{"formula": "rock-salt LaP", "case": "(001) biaxial strain, ε = -1.2%", "xc": "PBE0", "remark": "doubtful: the step to a band edge, which was taken from another method's bands, may not hold here", "calculated minimum direct energy gap [eV]": 1.087}
{"formula": "Al4PAs2Sb", "sg": "Pmm2", "case": "+1% uniaxial deformation along [001], cell otherwise fixed", "xc": "PBEsol", "calculated minimum direct energy gap [eV]": 0.856}
{"formula": "Li2NaF3", "sg": "Immm", "case": "under 1.5 GPa pressure", "xc": "r2SCAN", "calculated minimum direct energy gap [eV]": 8.672}
{"formula": "cubic perovskite ZrPbO3", "case": "starting from the Pm-3m structure", "xc": "HSE06@PBE", "calculated minimum direct energy gap [eV]": 3.495}
{"formula": "MoWSTe2Se", "sg": "Pmn21", "xc": "PBE+D3(BJ)", "calculated minimum direct energy gap [eV]": 0.735}
{"formula": "SnSiC2", "sg": "P-4m2", "case": "under biaxial strain of +1% in the (100) plane, other dimensions fixed", "xc": "HSE06@PBE", "calculated minimum direct energy gap [eV]": 2.777}
{"formula": "LiHS", "sg": "Ama2", "xc": "HSE06@PBE", "calculated minimum direct energy gap [eV]": 4.587}
{"formula": "NaCl-type MgTe", "measured": "MgTe (F-43m): band gap = 3.6 eV", "xc": "HSE06@PBE", "calculated minimum direct energy gap [eV]": 2.930}
{"formula": "SnInCo3S2", "sg": "R-3m", "case": "[11-20], [0001] shear strain component = +1.5%", "xc": "PBE", "calculated minimum direct energy gap [eV]": 0.365}
{"formula": "Mo4SSe5Te2", "sg": "P3m1", "case": "+0.8% biaxial strain in the (0001) plane", "xc": "PBE0@PBE", "calculated minimum direct energy gap [eV]": 2.194}
{"formula": "AlGa5As6", "sg": "P3m1", "xc": "PBE+D3", "calculated minimum direct energy gap [eV]": 0.364}
{"formula": "W2Se3Te", "sg": "P21/m", "xc": "optB88-vdW", "calculated minimum direct energy gap [eV]": 1.040}
{"formula": "Au2BaSe4", "sg": "I41/a", "xc": "HSE06@PBE", "calculated minimum direct energy gap [eV]": 0.988}
{"formula": "Ga2AlN3", "sg": "P3m1", "case": "+1.6% uniaxial strain along [0001]", "measured": "Ga2AlN3 (alloy, P63mc): band gap = 4.09 eV (film, photoluminescence peak)", "xc": "PBE0@PBE", "calculated minimum direct energy gap [eV]": 4.147}
{"formula": "4H-ZnS", "sg": "P63mc", "measured": "band gap = 3.85 eV (4H)", "xc": "AM05", "calculated minimum direct energy gap [eV]": 2.505}
{"formula": "Sn2Ni2ZrHf", "sg": "R3m", "case": "(11-20) biaxial strain, ε = +3%", "xc": "GW (G₀W₀@PBE)", "calculated minimum direct energy gap [eV]": 0.840}
{"formula": "WMoS3Te", "sg": "P3m1", "case": "+2.25% shear strain between [1-100] and [0001]", "xc": "PBE0@PBE", "calculated minimum direct energy gap [eV]": 2.470}
{"formula": "Na3Ba3BiP2", "sg": "P-6", "xc": "HSE06@PBE", "calculated minimum direct energy gap [eV]": 1.114}
{"formula": "Al2Cu2SbPCl2", "sg": "C2", "case": "(100) biaxial strain, ε = +0.8%", "xc": "HSE06", "calculated minimum direct energy gap [eV]": 2.330}
{"formula": "AlCoMnNb", "sg": "F-43m", "xc": "PW91", "remark": "doubtful: the gap is so narrow that the bands may be crossed or inverted", "calculated minimum direct energy gap [eV]": 0.124}
{"formula": "SnPb4Se5", "sg": "I4/mmm", "case": "(001) biaxial strain, ε = +1%", "xc": "LAK", "calculated minimum direct energy gap [eV]": 0.775}
{"formula": "GeSi2O6", "sg": "C2", "case": "+2.4% uniaxial deformation along [001], cell otherwise fixed", "xc": "PBEsol", "calculated minimum direct energy gap [eV]": 4.808}
{"formula": "SiGe", "sg": "R-3m", "xc": "HSE06", "calculated minimum direct energy gap [eV]": 1.224}
{"formula": "periclase (MgO)", "measured": "band gap = 7.5 eV (cubic)", "xc": "GW (G₀W₀@PBE)", "calculated minimum direct energy gap [eV]": 6.903}
{"formula": "Ti3HfO8", "sg": "C2/m", "xc": "HSE06", "calculated minimum direct energy gap [eV]": 3.430}
{"formula": "AlGaIn4As6", "sg": "Cm", "case": "under 4 GPa pressure", "xc": "r2SCAN", "calculated minimum direct energy gap [eV]": 0.783}
{"formula": "HfLaKO4", "sg": "P4/nmm", "xc": "HSE06", "calculated minimum direct energy gap [eV]": 5.154}
{"formula": "Al5P4As", "sg": "I-4", "case": "(001) biaxial strain, ε = -1%", "xc": "r2SCAN", "calculated minimum direct energy gap [eV]": 2.204}
{"formula": "Ge4SSe3", "sg": "Pm", "case": "under 2 GPa pressure", "xc": "LDA", "calculated minimum direct energy gap [eV]": 0.821}
{"formula": "HfZrGe2O8", "sg": "I-4", "case": "+3% biaxial strain in the (100) plane, other dimensions held", "xc": "PBE", "calculated minimum direct energy gap [eV]": 3.669}
{"formula": "AlGa2As2Sb", "sg": "P3m1", "xc": "PBE0", "calculated minimum direct energy gap [eV]": 1.049}
{"formula": "Zn2CdSe3", "sg": "P3m1", "xc": "HSE06@PBE", "remark": "doubtful: differences from other cells or methods may come from unequal k-meshes, smearings or other settings", "calculated minimum direct energy gap [eV]": 1.544}